First-principles data

| crystal | space group | system | measured | functional | remark | result |
|---|---|---|---|---|---|---|
| Er | P63/mmc | - | volume = 30.64 Å³/atom (diffraction) | vdW-DF-cx | - | volume 29 Å³/atom |
| spinel CdCr2O4 | Fd-3m | - | - | PBEsol+U, on the crystal relaxed again in that, with a U of 2.8 eV on Cr | the highest polar mode's | TO phonon at Γ 586 cm⁻¹ |
| wurtzite-derived Zn<sub>2</sub>PN<sub>3</sub> | - | - | - | PBEsol | - | energy of formation -0.5 eV/atom |
| scheelite strontium tungstate | I4<sub>1</sub>/a, tetragonal | - | - | RPBE | the highest polar mode's | TO phonon at Γ 771 cm⁻¹ |
| alpha-Cs3Sb2Cl9 | P321 | - | Cs3Sb2Cl9 (orthorhombic beta phase, Pnma): optical gap = 2.86 eV (UV-vis absorption) | revPBE | - | calculated least direct gap 2.83 eV |
| α-K<sub>2</sub>Hg<sub>3</sub>Sn<sub>2</sub>S<sub>8</sub> | - | - | band gap = 2.39 eV (α, orthorhombic) | HSE06 | - | calculated band gap 2.4 eV |
| orthorhombic Cu1 La3 O2 S3 | Pnma, orthorhombic | - | - | r2SCAN0 | - | energy of formation -2.8 eV/atom |
| monoclinic Li(H<sub>2</sub>SeO<sub>3</sub>)(HSeO<sub>3</sub>) (lithium trihydrogen selenite) | Pc, monoclinic | structure relaxed at the r²SCAN level | optical gap = 4.9 eV (single crystal, 298 K, approximate value, optical absorption edge) | G0W0 from r2SCAN | - | calculated least direct gap 7.34 eV |